HSE06 predicts that MnCoNiSn [No. 216] (using the MnCoNiAl cell parameters) has a net moment of 1.50 μB per atom. Experimentally, unstrained MnCoNiSn (F-43m) has a saturation moment per atom of 1.2 μB (5 K, magnetisation isotherm to 50 kOe).
PBEsol predicts that SrHOI [P63mc] (-3% biaxial strain in the (0001) plane, other dimensions held) has a static permittivity of 7.3.
PBEsol gives HfPtPdZn [No. 119] a volume of 15.6 Å³ per atom.
r2SCAN-L predicts that C₂GeSi₅ [No. 156] has a volume of 15.0 Å³ per atom.
r2SCAN gives PtP2 [C2/c] a bulk modulus of 144 GPa.
HSE06 gives Mg₂VO₃ [No. 71] a mean electron mass of 0.37 electron masses.
optB88-vdW predicts that Al₆P₅Sb [No. 156] has a hole mass (harmonic mean over directions) of 0.291 m_e.
r2SCAN gives BaAg₂PtSi [No. 107] a density of states within about 0.2 eV of the Fermi level of 0.519 states/eV per atom, a Drude plasma energy (mean over directions) of 3.892 eV, a Drude plasma energy (in the basal plane) of 4.018 eV, a Drude plasma energy (along c) of 3.629 eV, a resistivity times mean free path, ρλ (mean over directions) of 17.07 10⁻¹⁶ Ω m² and a resistivity times mean free path, ρλ (in the basal plane) of 15.88 10⁻¹⁶ Ω m².
HSE06+D3 predicts that N [C2221] (at 2 GPa) (remark: doubtful: two programs disagree under rVV10) has a volume of 16.7 Å³ per atom.
r2SCAN predicts that fluorite calcium fluoride (strained +1.12% in shear between [001] and [110]) has an energy relative to the unstrained cell of 0.186 meV/atom and a shear stress of 0.394 GPa.
rev-vdW-DF2 predicts that SbSI [P3m1] has a volume of 30.8 Å³ per atom. In the lab, SbSI (Pnma) shows a volume of 29.49 Å³/atom (diffraction).
r2SCAN gives Sn2GeSi2 [R-3m] (+1.6% biaxial strain in the (0001) plane) a density of states within about 0.2 eV of the Fermi level of 0.075 states/eV per atom, an energy relative to the unstrained cell of 5.265 meV/atom and a mean in-plane stress, positive in tension of 2.039 GPa.
PBEsol gives CdHgZn₂Se₄ [No. 8] ([100] axis strained by +2%, remaining dimensions unchanged) (remark: without LO-TO splitting) a top optical phonon of 204 cm⁻¹.
r2SCAN gives Au₂AsPSe₈ [No. 5] a lowest optical phonon at the zone centre (negative if imaginary) of -32.98 cm⁻¹.
PBEsol predicts that CsRbAu2Te2Se4 [C2] has an energy of formation of -0.44 eV per atom.
rev-vdW-DF2 predicts that Sb₂Se₂Te [No. 166] (at a pressure of 6 GPa) has a lowest optical phonon at the zone centre (negative if imaginary) of 68.35 cm⁻¹.
HSE06 predicts that GaAl₄BAs₆ [No. 8] has a volume of 21.3 Å³ per atom.
HSE06 gives Li₂ZnScInSe₄S [No. 8] (remark: doubtful: it includes the strain energy of another functional's geometry) an energy of mixing from Li2ZnIn2Se4S and Li2ZnSc2Se4S in the Cm structure of -8.166 meV/atom.
PBEsol gives Ba₂HgP₂ [No. 139] an elastic constant C44 of 0.77 GPa and a Poisson's ratio (Hill average) of 0.350.
HSE06 predicts that LaSO₃Cl [No. 11] has a theoretical band gap of 6.26 eV.
PBEsol gives titanium nitride [No. 221] a volume of 11.4 Å³ per atom. In experiments on TiN (Fm-3m), the volume is 9.49 Å³/atom (diffraction).
r2SCAN+SOC predicts that Sr₃AsBr₃ [No. 221] (using the Sr₃SbBr₃ cell parameters) has a theoretical smallest direct gap of 1.976 eV.
HSE06 predicts that Ti₂Rh [No. 139] (-2% uniaxial deformation along [001]) has a theoretical band gap of 0.00 eV. Experimentally, unstrained Ti2Rh (phase not stated) has a band gap of 0 eV (a metal, no gap).
PBEsol predicts that Cd₅HgS₄Se₂ [No. 156] (remark: without LO-TO splitting) has a top optical phonon of 290 cm⁻¹.
LDA gives CsSrAs [No. 129] an energy of formation of -1.00 eV per atom.
r2SCAN+D3(BJ) gives UNI [No. 129] a volume of 24.1 Å³ per atom. Experimentally, it has a volume of 24.43 Å³/atom (diffraction).
r2SCAN predicts that Ta₂Al [No. 194] has an energy of formation of -0.16 eV per atom. Measurements on Ta2Al (P42/mnm) find a formation enthalpy of -34.2 kJ/mol (298 K, Knudsen effusion mass spectrometry).
PET-OMat-S (machine-learned potential) gives Ga₂GeTe [No. 122] (+1% equibiaxial strain in (001)) a lowest optical phonon at the zone centre (negative if imaginary) of 53.49 cm⁻¹.
r2SCAN gives InAl₄P₄As [No. 160] a lattice constant a of 3.960 Å, a lattice constant c of 48.57 Å, a density of 3.184 g/cm³ and a mean distance to the nearest neighbour of 2.395 Å.
SevenNet-l3i5 (machine-learned potential) predicts that In₇N₂P₅ [No. 160] (remark: without LO-TO splitting) has a top optical phonon of 490 cm⁻¹.
BEEF-vdW gives LiYPdGe [No. 216] a bulk modulus of 83 GPa.
r2SCAN predicts that Sc₂MnOs₂Sn [No. 164] has a density of 10.56 g/cm³, a mean distance to the nearest neighbour of 2.761 Å, a lattice constant a of 4.583 Å, a lattice constant c of 5.567 Å and a mean distance from the Os site to its 14 nearest neighbours of 2.992 Å.